Simulation summary

formula & space group & system & theory & remark & highest phonon wavenumber at q = 0 (without LO–TO splitting) [cm⁻¹] & measured \\
\hline
Cs2MoNaF6 & Fm-3m & (111) in-plane biaxial strain of -1.2% & PET-OMat-S (machine-learned potential) & without LO-TO splitting & 477 & - \\
ZrNbN2 & P4/mmm & (001) in-plane biaxial strain of +2.4% & r2SCAN & without LO-TO splitting & 515 & - \\
La2Ag4TlCd & P4/mmm & - & optB88-vdW & without LO-TO splitting & 143 & - \\
ordered CdS0.5Te0.5 & P3m1 & (0001) in-plane biaxial strain of +1.5% & PBEsol & without LO-TO splitting & 256 & - \\
CdHg3Zn2S6 & P3m1 & - & PET-MAD-S 1.6 (machine-learned potential) & without LO-TO splitting & 328 & - \\
orthorhombic Na2CrO4 & - & - & LDA & doubtful; without LO-TO splitting & 1003 & - \\
AsTe & Fm-3m & uniaxial [111] strain of +2.4% & PBE & without LO-TO splitting & 134 & - \\
3C-SiC & - & (111) in-plane biaxial strain of -0.5% & PET-OMat-S (machine-learned potential) & without LO-TO splitting & 788 & unstrained SiC (3C (zinc blende), F-43m): highest zone-centre phonon 797.5 cm⁻¹ (292 K, FTIR reflectance) \\
Nb3VC2 & P3m1 & +4.5% shear strain between [1-100] and [11-20] & MACE-MPA-0 (machine-learned potential) & without LO-TO splitting & 580 & - \\
FeCoPdNi & Pmmm & - & PBEsol & without LO-TO splitting & 265 & - \\
YAlN2 & P3m1 & - & PET-OMat-S+D3(BJ) (machine-learned potential) & without LO-TO splitting & 793 & - \\
TiSi & Cmmm & uniaxial [010] strain of +2% & r2SCAN & without LO-TO splitting & 365 & - \\
scheelite-type LuVO4 & - & - & PBEsol & without LO-TO splitting & 825 & highest zone-centre phonon 830 cm⁻¹ (Raman) \\
wurtzite BeO & - & uniaxial [0001] strain of -1.5% & PBEsol & without LO-TO splitting & 877 & unstrained BeO (bromellite, P63mc): highest zone-centre phonon 1097 cm⁻¹ (Raman) \\
MoIrCoNi & Pmmm & - & PBEsol & without LO-TO splitting & 241 & - \\
L12 LuGa3 & - & uniaxial [111] strain of +1.5% & PET-OMat-S (machine-learned potential) & without LO-TO splitting & 170 & - \\
ScTeCl & - & nanosheet & PBEsol & without LO-TO splitting & 454 & - \\
In2AlSbAs2 & P3m1 & +1.6% biaxial strain in the (0001) plane & PBEsol & without LO-TO splitting & 338 & - \\
ScGaO3 & Cm & - & PBEsol & without LO-TO splitting & 730 & - \\
MgCdZnS3 & P3m1 & - & PET-OMAD-S (machine-learned potential) & without LO-TO splitting & 367 & - \\
HfSe2 & - & nanosheet, +0.8% in-plane biaxial strain & PBE & without LO-TO splitting & 218 & - \\
VS2 & - & nanosheet & PBE & without LO-TO splitting & 433 & - \\
CsCl-type LiAg & - & uniaxial strain ∥ [110]: +2%, transverse dimensions constant & PBEsol & without LO-TO splitting & 342 & - \\
InGa2As2Sb & Imm2 & (001) in-plane biaxial strain of -1% & PET-OMat-S (machine-learned potential) & without LO-TO splitting & 243 & - \\
Ba2ZnMoO6 & Fm-3m & - & r2SCAN & without LO-TO splitting & 779 & highest zone-centre phonon 785 cm⁻¹ (powder, Raman) \\
TiRe7 & P2/m & - & SevenNet-0 (machine-learned potential) & without LO-TO splitting & 256 & - \\
matlockite (PbFCl) & - & (001) in-plane biaxial strain of +1.5% & PBE & without LO-TO splitting & 272 & - \\
RuNiAl2 & P4/mmm & - & PBE & without LO-TO splitting & 372 & - \\
tetragonal perovskite LiLaTi2O6 & - & - & PBE & without LO-TO splitting & 771 & - \\
Hf3Ge3N8 & R-3m & - & PET-OMAD-S (machine-learned potential) & without LO-TO splitting & 786 & - \\
GeHf2O6 & C222 & +1.5% biaxial strain in (100), no Poisson relaxation & PBE & without LO-TO splitting & 926 & - \\
HfTi2VO8 & Cmmm & - & PET-OMat-S (machine-learned potential) & without LO-TO splitting & 769 & - \\